First-principles data

With r2SCAN meta-GGA, we obtain for Cu substituting for Fe in FePd3 (#194) (1-in-6 replacement) a lattice constant a of 5.485 Å, a lattice constant c of 4.412 Å, a mean distance from the doped site to its 12 nearest neighbours of 2.729 Å and a change in volume per atom of -0.171 %.
Calculations on W substituting for As in Cu3AsS2Se2 (#42) (1-in-4 replacement) with r2SCAN meta-GGA yield a lattice constant a of 7.609 Å, a lattice constant b of 7.727 Å, a lattice constant c of 10.78 Å, a mean distance from the doped site to its 4 nearest neighbours of 2.305 Å and a change in volume per atom of 0.495 %.
Calculations on B48AuSi15 (#8) with r2SCAN meta-GGA yield a lattice constant a of 14.09 Å, a lattice constant b of 8.397 Å and a lattice constant c of 12.33 Å.
With GGA-PBEsol, we obtain for Zr2Fe3Rh (P63/mmc) (remark: doubtful) a lattice constant a of 4.860 Å and a lattice constant c of 8.356 Å.
With r2SCAN meta-GGA, we obtain for Hg substituting for In (site 1 of 2) in Pd12CuIn3 (#123) (1-in-6 replacement) a lattice constant a of 3.997 Å, a lattice constant c of 15.56 Å, a mean distance from the doped site to its 12 nearest neighbours of 2.842 Å and a change in volume per atom of 0.151 %.
With HSE06 hybrid DFT, we obtain for S substituting for Se in a sheet of CrSeBr (1-in-12 replacement) a lattice constant a of 3.609 Å, a lattice constant b of 5.014 Å, a height between the outermost atoms of 5.710 Å, a mean distance from the doped site to its 4 nearest neighbours of 2.441 Å and a change in area per atom of -0.644 %.
Experiment gives RbEuAsS3 (P21/c) a = 9.079, b = 8.367, c = 8.675 Å (single crystal, 100 K, single-crystal X-ray diffraction, on the paper's own axes). Calculations on RbEuAsS3 (#14) with GGA-PBEsol yield a lattice constant a of 9.045 Å, a lattice constant b of 8.107 Å and a lattice constant c of 8.623 Å.
Calculations on Cr substituting for Al in chalcopyrite CuAlS2 (#122) (1-in-10 replacement) with r2SCAN meta-GGA yield a lattice constant a of 5.271 Å, a lattice constant c of 10.59 Å, a mean distance from the doped site to its 4 nearest neighbours of 2.315 Å and a change in volume per atom of 0.188 %.
Calculations on Zr substituting for Ta in MgTa2O6 (P42/mnm) (1 in 8) with r2SCAN meta-GGA yield a lattice constant a of 4.741 Å, a lattice constant c of 9.254 Å, a mean distance from the doped site to its 6 nearest neighbours of 2.084 Å and a change in volume per atom of 1.397 %.
Calculations on ZnCd4S2Te3 (Cm) with HSE06 hybrid DFT yield a lattice constant a of 7.595 Å, a lattice constant b of 4.387 Å, a lattice constant c of 18.14 Å, a density of 5.338 g/cm³, a mean distance to the nearest neighbour of 2.604 Å and a mean distance from Zn to its nearest neighbour of 2.344 Å.
With r2SCAN meta-GGA, we obtain for Li substituting for Zr (8-fold site) in Zr3GeO8 (I-42m) (1 in 6) a lattice constant a of 5.103 Å, a lattice constant c of 10.11 Å, a mean distance from the doped site to its 8 nearest neighbours of 2.296 Å and a change in volume per atom of -0.240 %.
Calculations on N substituting for O (site 3 of 4) in La3FeO6 (#36) (8.33% N-doped) with GGA-PBEsol yield a lattice constant a of 9.356 Å, a lattice constant b of 11.70 Å, a lattice constant c of 5.650 Å, a mean distance from the doped site to its nearest neighbour of 1.735 Å and a change in volume per atom of 0.285 %.
Calculations on Se substituting for I (site 2 of 4) in MoI3 (#59) (1-in-24 replacement) with r²SCAN+rVV10 yield a lattice constant a of 6.501 Å, a lattice constant b of 12.31 Å, a lattice constant c of 7.116 Å, a mean distance from the doped site to its 2 nearest neighbours of 2.451 Å and a change in volume per atom of -0.935 %.
With r2SCAN meta-GGA, we obtain for Re substituting for Si in hexagonal WSi2 (P6222) (1 in 18) a lattice constant a of 4.633 Å, a lattice constant c of 6.563 Å, a mean distance from the doped site to its 10 nearest neighbours of 2.634 Å and a change in volume per atom of 1.685 %.
Calculations on ordered MoS1.75Te0.25 (#8) with r²SCAN+D3(BJ) yield a lattice constant a of 26.03 Å, a lattice constant b of 3.210 Å and a lattice constant c of 5.547 Å.
With r2SCAN meta-GGA, we obtain for Ba3MoO6 (C2/m) a lattice constant a of 10.50 Å, a lattice constant b of 6.090 Å and a lattice constant c of 6.315 Å.
In experiments on YH3O3 (P63/m), a = 6.24, c = 3.53 Å (Y(OH)3 type). Calculations on hexagonal YH3O3 with r2SCAN meta-GGA yield a lattice constant a of 6.268 Å and a lattice constant c of 3.530 Å.
With r2SCAN meta-GGA, we obtain for Ge substituting for Sn in CaYSn2 (P4/mmm) (1 in 16) a lattice constant a of 3.504 Å, a lattice constant c of 8.811 Å, a mean distance from the doped site to its 12 nearest neighbours of 3.344 Å and a change in volume per atom of -0.913 %.
Calculations on VSe (Cmcm) with r2SCAN meta-GGA yield a lattice constant a of 3.842 Å, a lattice constant b of 6.373 Å and a lattice constant c of 6.035 Å.
With GGA-PBEsol, we obtain for Er substituting for Ga (next to 4 P) in Ga8P3As3Sb2 (Amm2) (1 in 16) a lattice constant a of 4.041 Å, a lattice constant b of 8.124 Å, a lattice constant c of 23.04 Å, a mean distance from the doped site to its 4 nearest neighbours of 2.674 Å and a change in volume per atom of 2.831 %.
In experiments on Nb5AlSn2 (I4/mcm), a = 10.638, c = 5.225 Å (tetragonal W5Si3-type, 300 K, powder XRD). With r2SCAN meta-GGA, we obtain for Nb5AlSn2 (#140) a lattice constant a of 10.69 Å, a lattice constant c of 5.173 Å, a density of 8.194 g/cm³, a mean distance to the nearest neighbour of 2.739 Å and a shortest distance between two atoms of 2.586 Å.
Experiment gives CaNiGa2 (Cmcm) a = 4.058, b = 10.364, c = 6.959 Å (293 K, diffraction, on the paper's own axes). Calculations on CaNiGa2 (Cmcm) with r2SCAN meta-GGA yield a lattice constant a of 4.004 Å, a lattice constant b of 10.35 Å, a lattice constant c of 6.935 Å, a density of 5.508 g/cm³, a mean distance to the nearest neighbour of 2.538 Å and a shortest distance between two atoms of 2.441 Å.
Calculations on ordered In0.4Ga0.6P0.2As0.8 (#8) with r2SCAN meta-GGA yield a lattice constant a of 13.62 Å, a lattice constant b of 4.087 Å and a lattice constant c of 10.04 Å.
Calculations on Lu substituting for Zr in ZrWTi3C5 (#160) (1-in-4 replacement) with r2SCAN meta-GGA yield a lattice constant a of 3.118 Å, a lattice constant c of 38.36 Å, a mean distance from the doped site to its 6 nearest neighbours of 2.323 Å and a change in volume per atom of 0.322 %.
With r2SCAN meta-GGA, we obtain for Tl substituting for Al in FePd6Al (#123) (1-in-4 replacement) a lattice constant a of 5.495 Å, a lattice constant c of 3.897 Å, a mean distance from the doped site to its 12 nearest neighbours of 2.825 Å and a change in volume per atom of 1.836 %.
Calculations on LiDySe2 (#166) with GGA-PBEsol yield a lattice constant a of 4.009 Å, a lattice constant c of 19.11 Å, a density of 6.134 g/cm³, a mean distance to the nearest neighbour of 2.800 Å and a shortest distance between two atoms of 2.791 Å.
Calculations on CsRbTe3 (#36) with HSE06 hybrid DFT yield a lattice constant a of 8.730 Å, a lattice constant b of 11.94 Å, a lattice constant c of 8.632 Å, a density of 4.440 g/cm³, a mean distance to the nearest neighbour of 3.183 Å and a shortest distance between two atoms of 2.769 Å.
Calculations on Ba2In2O5 (P4/mmm) with r2SCAN meta-GGA yield a lattice constant a of 4.212 Å and a lattice constant c of 8.351 Å.
Calculations on Re substituting for Mn in Mn2Al (#139) (1-in-18 replacement) with r2SCAN meta-GGA yield a lattice constant a of 2.790 Å, a lattice constant c of 8.856 Å, a mean distance from the doped site to its 8 nearest neighbours of 2.479 Å and a change in volume per atom of 1.747 %.
With r2SCAN meta-GGA, we obtain for Nb substituting for Ti (6-fold site) in Ti2Ni (Fd-3m) (1 in 16) a lattice constant a of 11.26 Å, a mean distance from the doped site to its 6 nearest neighbours of 2.546 Å and a change in volume per atom of 0.572 %.
Calculations on Si substituting for C in Mn4AlC2As (#187) (1-in-8 replacement) with GGA-PBEsol yield a lattice constant a of 2.999 Å, a lattice constant c of 11.40 Å, a mean distance from the doped site to its 6 nearest neighbours of 2.277 Å and a change in volume per atom of 3.607 %.
As measured, H2MnOCl2 (Pnma) has a = 9.034, b = 3.688, c = 11.539 Å (298 K, diffraction, on the paper's own axes). Calculations on H2MnOCl2 (Pnma) with HSE06 hybrid DFT yield a lattice constant a of 9.069 Å, a lattice constant b of 3.733 Å, a lattice constant c of 11.72 Å, a density of 2.408 g/cm³, a mean distance to the nearest neighbour of 1.648 Å and a shortest distance between two atoms of 0.968 Å.